Calculations on AsSeI (space group P2₁/c) with SCAN yield a formation energy of -0.18 eV per atom.

Calculations on Pd2Ga (space group Pnma) with DFT-PBEsol yield a formation energy of -0.67 eV per atom. Experiment gives it a formation enthalpy of -193.2 kJ/mol (powder, direct synthesis calorimetry).

Calculations on LuMnO3 (space group P63cm) with vdW-DF-cx yield a formation energy of -2.76 eV per atom.

Calculations on NaCl-type praseodymium monoarsenide with r2SCANh yield a formation energy of -1.84 eV per atom. Experiment gives it a formation enthalpy of -73.4 kcal/mol, or -1.59 eV/atom (NaCl structure).

With DFT-PBEsol, we obtain for rhodium monosilicide (space group P2₁/c) a formation energy of -0.89 eV per atom. Measurements on RhSi (P213) find a formation enthalpy of -122.17 kJ/mol.

With HSE06, corrected for spin-orbit coupling, we obtain for B19 MoPt a formation energy of -0.35 eV per atom.

Calculations on ilmenite cobalt titanium trioxide with BEEF-vdW yield a formation energy of -2.12 eV per atom. In the lab, it shows a formation enthalpy of -1207.5 kJ/mol (trigonal, 298 K).

Calculations on NiPS3 (space group C2/m) with r2SCAN-L yield a formation energy of -0.36 eV per atom.